First-principles data

At the optPBE-vdW level, tetragonal Mg2Nb2Sc (I4/mmm, #139) shows a volume per atom of 20 Å^3/atom. According to HSE06, orthorhombic Ca2Pt2Hg (Immm, #71) has a calculated band gap of 0.0 eV. At the PBEsol level, cubic Y2Mo2O7 (Fd-3m, #227) shows a density of states within about 0.4 eV of the Fermi energy of 0.303 states/eV per atom, a spin polarization P close to the Fermi level of 83.36 % and a largest local spin magnetic moment μ_spin of 1.073 μB. According to PBEsol, tetragonal MnC4N6 (P42/mnm, #136) (remark: not the ground state) has a total magnetic moment per atom of 0.5 μ_B/atom. According to r²SCAN+rVV10, orthorhombic Co2InAg3Au4 (Amm2, #38) (remark: not the ground state) has a total magnetic moment per atom of 0.4 μ_B/atom. According to r²SCAN, rhombohedral Mg4GaPb (R-3m, #166) has a volume per atom of 24 Å^3/atom. According to HSE06@PBE, orthorhombic W3MoO12 (Pmm2, #25) (biaxially strained by +1% in the (010) plane) has a calculated minimum direct energy gap of 1.986 eV. At the HSEsol level, tetragonal V2WGe2 (P4/mbm, #127) shows a density of states within about 0.2 eV of the Fermi energy of 0.524 states/eV per atom. According to PET-OMat-S (machine-learned potential), stannite Cu2ZnSiS4 has a Hill shear modulus of 36.92 GPa, a VRH Young's modulus of 96.05 GPa, a ν_H of 0.301, an isotropic aggregate V_P of 5.729 km/s, a S-wave velocity of the polycrystalline material of 3.057 km/s and a Debye temperature Θ_D from the average sound velocity of 385.6 K. At the HSE06 level, monoclinic Li2CrI4 (C2/m, #12) shows a density of 4.414 g cm⁻³, a mean distance to the closest neighbouring atom of 2.815 Å, a unit cell dimension a of 8.634 Å, a b-axis length of 11.66 Å, a lattice constant c of 4.292 Å and a lattice parameter β (conventional cell) of 93.26 degrees. At the r²SCAN level, orthorhombic Ta4Co3Ni (Amm2, #38) (remark: without LO-TO splitting) shows a highest-frequency Γ mode without LO–TO splitting of 240 cm-1. According to r²SCAN, Ta4CoCu3Al4 (Amm2) (at 10 GPa) has a longest Co bond length in the first coordination shell of 2.854 Å and a relative change in volume ΔV/V_0 of -4.684 %. At the WC level, trigonal CuZnO2 (P3m1, #156) shows a density of states within about 0.2 eV of the Fermi energy of 0.687 states/eV per atom and a Fermi-surface average of v_F of 2.130 10⁵ m/s. According to PBE0, monoclinic Ag2Al2S3Te (C2, #5) (uniaxial strain ε = +0.8% along [001]) has a calculated minimum direct energy gap of 3.316 eV. According to r²SCAN, cubic CSe2 (Pa-3, #205) (remark: doubtful: it includes the strain energy of another functional's geometry) has an E_form of 0.6 eV per atom. At the rVV10 level, monoclinic C5H10N2S2 (C2/c, #15) shows a volume per atom of 9 Å^3/atom. As measured, it has a volume of 9.10 Å³/atom (120 K, diffraction).